DFT results

compound	space group	functional	modulus of rigidity (G) [GPa]	E [GPa]	experimental value
zircon-type ScVO<sub>4</sub>	-	r2SCAN	47	129	-
CuScSeS	C2/m	r2SCAN	34	88	-
TiCo4Ga3	I4/mmm	r2SCAN	100	254	-
MnFe<sub>2</sub>Co<sub>3</sub>	P4/mmm	r2SCAN	126	315	-
calcite (CaCO<sub>3</sub>)	-	r2SCAN+rVV10	34	90	shear modulus 32.8 GPa (Brillouin spectroscopy), Young's modulus 88.3 GPa (polycrystal, pressed powder compact, 8 um particles, extrapolated to zero porosity, beam bending)
PbFCl-type YSF	-	r2SCAN+rVV10	64	162	-
BeCdSn<sub>2</sub>P<sub>4</sub>	I-4	r2SCAN	41	104	-
CuAl3P2Se2	P-4m2	r2SCAN	40	103	-